* TiNi3 (R-3m): PET-OMat-S (machine-learned potential) (remark: without LO-TO splitting) ω_max(Γ) 284 cm⁻¹
* C18H10Cl2O2S2 (#2): HSE06+D3 calculated VBM–CBM gap 2.07 eV; vs experiment: optical gap 2.08 eV (295 K, optical spectroscopy)
* Cl2Co (#164): SCAN+rVV10 highest spin magnetic moment among all atomic sites 2.634 μB, ΔE (vs. R-3m phase) -0.02 meV per atom; vs experiment: Cl2Co (R-3m): ordered moment 3 μB (for Co, neutron diffraction)
* GeNb3O6 (#182), +0.8% biaxial strain in the (0001) plane: SevenNet-l3i5 (machine-learned potential) energy relative to the unstrained structure 1.514 meV per atom, mean in-plane normal stress in the tension-positive convention 2.225 GPa
* AlMg2Y (#225): PET-OMAD-S (machine-learned potential) polycrystalline longitudinal sound velocity 4.616 km s⁻¹, aggregate shear-wave velocity V_S 2.204 km s⁻¹, elastic-constant Debye temperature T_D 264.7 K
* Mg2NiAl (P63/mmc), +1.5% uniaxial strain along [1-100]: LDA DOS near E_F (about ±0.2 eV) 0.353 states/eV per atom
* InNb3Ru4 (#166), +0.75% biaxial strain in the (0001) plane: r²SCAN atomic volume 16.0 Å3/atom
* Sr3GeS (Pm-3m): GGA-PBEsol polycrystalline longitudinal sound velocity 4.215 km s⁻¹, aggregate shear-wave velocity V_S 2.494 km s⁻¹, elastic-constant Debye temperature T_D 254.0 K
* Au2InSb (#123): HSE DOS near E_F (about ±0.2 eV) 0.318 states/eV per atom, mean Fermi velocity ⟨v_F⟩ 12.37 10⁵ m/s
* O9Pb3Sc4 (#146): HLE16 electron effective mass m* 0.70 m₀
* SnGeSi2O8 (P3): HSE06@PBE calculated VBM–CBM gap 5.34 eV
* AuF6V (#148), +3% uniaxial strain along [0001], other dimensions held: r²SCAN calculated VBM–CBM gap 0.72 eV
* ordered Mg0.5Hg0.5Te (#39): HSE E − E(I-42d ordering) -1.038 meV per atom
* Cs3HO4S (#215), +2% uniaxial strain along [111], other dimensions held: PET-OMat-S (machine-learned potential) energy relative to the unstrained structure 1.043 meV per atom, longitudinal stress in uniaxial tension (+) or compression (−) 0.635 GPa
* MoSi2-type AlAu2: r²SCAN atomic volume 16.6 Å3/atom
* ordered Ba0.5Sr0.5Ni3 (#166), at 6 GPa: MS1 calculated VBM–CBM gap 0.00 eV